## Pb4SSe3 (P4/mmm), uniaxial [001] strain of -3%
GFN1-xTB (tight binding) results
energy relative to the unstrained structure: 22.48 meV/atom
uniaxial stress σ (positive in tension): -10.04 GPa

## β-quartz O2Si
PBE0 results
computed E_g (direct): 8.313 eV
measured: O2Si (P42/mnm): optical gap = 8.75 eV (single crystal, 290 K, optical absorption threshold)

## HfCoNiSi2 (Cmme)
PBEsol results
DOS within ~0.2 eV of E_F: 0.572 states/eV per atom

## Al2C4Hf3W3 (P-3m1)
PBE results
formation energy from the elements: -0.45 eV atom⁻¹

## GeHgNd2O6 (P4/mmm), constrained to the Nd2HgSiO6 lattice
PBEsol results
mean distance to the closest neighbouring atom: 2.069 Å
mean distance between the germanium site and the 2 closest atoms: 1.753 Å

## GaLiO2 (P4/mmm)
LDA results
CBM effective mass: 0.21 m0

## Ge2Nb (Fddd)
r2SCAN results
density of states at the Fermi level: 0.385 states/eV per atom

## HfSiC2 (P63mc)
rev-vdW-DF2 results
formation energy from the elements: -0.07 eV atom⁻¹

## LaMg2Ni9 (R-3m), biaxial ε_∥ = -0.5%, (0001) plane
PBEsol results
out-of-plane strain ε_⊥ for the (0001) orientation: 0.351 %

## CdS2Zn (P3m1), +1.5% axial strain along [1-100] at fixed cross-section
PBE results
remark: doubtful
low-frequency dielectric constant: 10.1

## Ga3InSb4 (P-43m)
revPBE results
volume: 32.9 Å³/atom

## CuAu-ordered AsGa2P
r²SCAN+D3(BJ) results
computed E_g (direct): 1.616 eV
measured: GaP0.5As0.5 (alloy, F-43m): smallest direct gap = 2.04 eV (polycrystal, 1e+17 carriers per cm³, 300 K, electroreflectance)

## MnFe3B4 (Pm), -2% biaxial strain in the (001) plane
PBEsol results
volume: 7.8 Å³/atom

## GeMgO6Sc2 (P2_1/c), P = 15 GPa
r2SCAN results
wavenumber of the lowest-lying optical phonon at the Brillouin zone centre (negative if imaginary): 121.7 cm^-1
mean electronic dielectric constant ε_∞: 4.211
zero-frequency electronic refractive index (directional average): 2.052

## F8NiRh2 (P2_1/c)
PBE+U results
highest spin moment of any atom: 1.840 Bohr magnetons

## rocksalt InN, constrained to the ZrN lattice
r2SCAN results
polycrystalline shear modulus in the Voigt-Reuss-Hill approximation: 126.5 GPa
Hill-averaged Young's modulus: 320.9 GPa
second-order elastic constant C11: 374.9 GPa
second-order elastic constant C12: 159.3 GPa
second-order elastic constant C44: 140.7 GPa

## CuFeOTe (P3m1)
CHGNet 0.3.0 (machine-learned potential) results
remark: not the ground state
wavenumber of the lowest-lying optical phonon at the Brillouin zone centre (negative if imaginary): 39.22 cm^-1

## Cd2MgS4Zn (P3m1), uniaxial [1-100] strain of -1%
BLYP results
computed E_g (direct): 1.623 eV

## Ge6Si5Sn (Pm)
GFN1-xTB (tight binding) results
remark: without LO-TO splitting
top zone-centre optical mode: 344 cm^-1

## La2Li2PbSi2 (Cmc2_1)
PET-OMat-S (machine-learned potential) results
polycrystalline shear modulus in the Voigt-Reuss-Hill approximation: 33.63 GPa
Hill-averaged Young's modulus: 83.45 GPa
Poisson's ratio (Hill): 0.241
longitudinal sound velocity v_l (polycrystalline): 4.181 km s⁻¹
shear sound speed (polycrystalline): 2.442 km s⁻¹
Debye characteristic temperature from elastic data: 282.1 K

## Nb3O8W (P2/m), uniaxial [010] strain of -2%
PBEsol results
a-axis length: 4.968 Å
cell length b: 2.760 Å
cell parameter along the c axis: 9.954 Å
crystal density: 7.184 g/cm3
mean distance to the closest neighbouring atom: 1.991 Å
minimum distance from O to its nearest neighbors: 1.958 Å

## GaGe2SbTe5 (P3m1)
MS2 results
remark: doubtful: it includes the strain energy of another functional's geometry
formation energy from the elements: -0.11 eV atom⁻¹

## GeO8Si3 (R-3)
PET-OMAD-S+D3(BJ) (machine-learned potential) results
bulk modulus B_0: 310 GPa

## N2OTi2 (Cmc2_1)
PBEsol results
bulk modulus B_0: 103 GPa